Simulation summary

## rhombohedral Ag4CaP2 (R-3m, rhombohedral)
PET-OMat-S (machine-learned potential) results
remark: without LO-TO splitting
top optical phonon: 210 cm⁻¹

## orthorhombic BiGa2In2P3 (Cmm2, orthorhombic)
r²SCAN results
remark: without LO-TO splitting
top optical phonon: 317 cm⁻¹

## AlBAs2 (R3m), at 15 GPa
CHGNet 0.3.0 (machine-learned potential) results
remark: without LO-TO splitting
top optical phonon: 633 cm⁻¹

## Be2AuGaSe4 (I-42m)
GGA-PBEsol results
remark: without LO-TO splitting
top optical phonon: 482 cm⁻¹

## BeAg2TiSe4 (I-42m), on the lattice of BeAg2TiS4
r²SCAN results
remark: without LO-TO splitting
top optical phonon: 544 cm⁻¹

## orthorhombic HfNb5 (Cmmm, orthorhombic), constrained to the TaNb5 lattice
HSE results
remark: without LO-TO splitting
top optical phonon: 200 cm⁻¹

## BaSrB2Se5 (P1)
MACE-MPA-0 (machine-learned potential) results
remark: without LO-TO splitting
top optical phonon: 784 cm⁻¹

## In3Ga4Sb7 (R3m)
r²SCAN results
remark: without LO-TO splitting
top optical phonon: 215 cm⁻¹

## monoclinic CdP4Zn (Pc, monoclinic)
GGA-PBEsol results
remark: without LO-TO splitting
top optical phonon: 464 cm⁻¹

## CdAt2 (R-3m), at 1.5 GPa
optB88-vdW results
remark: without LO-TO splitting
top optical phonon: 124 cm⁻¹

## monoclinic CdCu2PbSTe3 (Cm, monoclinic), constrained to the Cu2CdGeSTe3 lattice
r²SCAN results
remark: without LO-TO splitting
top optical phonon: 314 cm⁻¹

## BaPd2P2 (I4/mmm)
MACE-MPA-0 (machine-learned potential) results
remark: without LO-TO splitting
top optical phonon: 261 cm⁻¹

## rhombohedral P (R-3m, rhombohedral), P = 4 GPa
PBEsol+D3(BJ) results
remark: without LO-TO splitting
top optical phonon: 537 cm⁻¹
measured: P (orthorhombic A17 black phosphorus, Cmce) at ambient pressure: highest zone-centre phonon = 467 cm⁻¹ (Raman)

## K3Na6As2P (Immm), +3% biaxial strain in the (010) plane
r²SCAN results
remark: without LO-TO splitting
top optical phonon: 203 cm⁻¹

## monoclinic Co2Fe3 (C2/m, monoclinic), -2.4% isotropic strain within the (001) plane
MEAM (force field) results
remark: without LO-TO splitting
top optical phonon: 331 cm⁻¹

## rhombohedral AlGa4P5 (R3m, rhombohedral)
PET-MAD-S 1.6+D3(BJ) (machine-learned potential) results
remark: without LO-TO splitting
top optical phonon: 464 cm⁻¹

## tetragonal AuK5O2S (P4/mmm, tetragonal)
HSE results
remark: without LO-TO splitting
top optical phonon: 613 cm⁻¹

## tetragonal Fe2MoNi (P4/mmm, tetragonal), P = 2.5 GPa
EAM (force field) results
remark: doubtful: it relaxed to a cell whose proportions differ from the given one's by over 8%; without LO-TO splitting
top optical phonon: 303 cm⁻¹

## cubic F6LuW (Fm-3m, cubic)
SevenNet-0 (machine-learned potential) results
remark: without LO-TO splitting
top optical phonon: 631 cm⁻¹

## rhombohedral As2STe2 (R-3m, rhombohedral), P = 4 GPa
r2SCAN+D3(BJ) results
remark: without LO-TO splitting
top optical phonon: 241 cm⁻¹

## tetragonal Fe5Ga2Ni (I4/mmm, tetragonal)
GGA-PBEsol results
remark: without LO-TO splitting
top optical phonon: 310 cm⁻¹

## tetragonal CaCu2GeTe4 (I-42m, tetragonal)
GGA-PBEsol results
remark: without LO-TO splitting
top optical phonon: 223 cm⁻¹

## trigonal LaO6PbSb (P312, trigonal)
MACE-MPA-0+D3(BJ) (machine-learned potential) results
remark: without LO-TO splitting
top optical phonon: 623 cm⁻¹

## AlN (F-43m), +3.6% shear strain between [001] and [110]
MEAM (force field) results
remark: without LO-TO splitting
top optical phonon: 806 cm⁻¹
measured: AlN (F-43m): highest zone-centre phonon = 646 cm⁻¹ (film, infrared spectroscopic ellipsometry)